HSE06 hybrid DFT gives gold oxychloride (space group P2₁/c, #14) a computed E_gap of 1.71 eV.

HSE06 hybrid DFT gives SnMoO₃F₂ (space group P1, #1) a computed E_gap of 3.27 eV.

HSE06 hybrid DFT gives Mg₂IrH₃ (space group Cmc2₁, #36) a computed E_gap of 0.11 eV.

r²SCANh gives Li4SrBi2 (space group P63/mmc) a computed E_gap of 1.19 eV.

r²SCAN+rVV10 gives SrICl (space group Pnma, #62) a computed E_gap of 4.22 eV.

HSE06 hybrid DFT gives huntite-type yttrium gallium borate a computed E_gap of 6.72 eV.

HSE06 hybrid DFT predicts that ordered Ga₀.₅Al₀.₅Te (space group I4cm, #108) has a computed E_gap of 0.62 eV.

DD-r²SCANH with spin-orbit coupling gives LiSrN (space group Pnma, #62) a computed E_gap of 2.10 eV.

HSE06 hybrid DFT gives BaSrBe4N4 (space group I422) a computed E_gap of 2.62 eV.

HSE06 hybrid DFT gives potassium trichlorostannate (space group R3c, #161) a computed E_gap of 4.19 eV.

HSE06 hybrid DFT predicts that Pb₃V₄O₁₃ (space group P3, #143) has a computed E_gap of 3.28 eV.

r²SCAN+rVV10 predicts that BaTa₂S₄ (space group Pmm2, #25) has a computed E_gap of 0.56 eV.

Experiment gives PtCu3 (Pm-3m) a band gap of 0 eV (ordered L1_2, metallic, no gap). r²SCAN+rVV10 gives PtCu₃ (space group Pm3̄m, #221) a computed E_gap of 0.00 eV.

DFT (PBEsol) predicts that LiAl₂Se₃I (space group Cm, #8) has a computed E_gap of 2.14 eV.

HSE06 with spin-orbit coupling predicts that HgMo₃Te₂Se₄ (space group P6̄m2, #187) has a computed E_gap of 1.31 eV.

r²SCAN+rVV10 predicts that KNa₂BP₂ (space group C2/m, #12) has a computed E_gap of 2.19 eV.

HSE06 hybrid DFT predicts that Rb₃SnP₃S₈ (space group Cmcm, #63) has a computed E_gap of 2.12 eV.

G0W0 with spin-orbit coupling gives BaAlH₅ (space group Pna2₁, #33) a computed E_gap of 4.68 eV.

In the lab, CsCu5S3 (Pmma) shows a band gap of 1.41 eV (UV-vis diffuse reflectance). HSE06 hybrid DFT predicts that CsCu5S3 (space group Pmma) has a computed E_gap of 1.17 eV.

DD-r²SCANH gives Ca₃H₄(CN₂) (space group R3̄m, #166) a computed E_gap of 3.80 eV.

HSE06 hybrid DFT gives K2VO2(BO3) (space group Pm) a computed E_gap of 3.01 eV.

HSE06+D3 predicts that perovskite sodium zinc fluoride has a computed E_gap of 6.41 eV.

HSE06 hybrid DFT predicts that CsNaThTe₃ (space group Cmcm, #63) has a computed E_gap of 2.30 eV.

r2SCAN meta-GGA predicts that MgNb₂Si₂ (space group P4/mbm, #127) has a computed E_gap of 0.00 eV.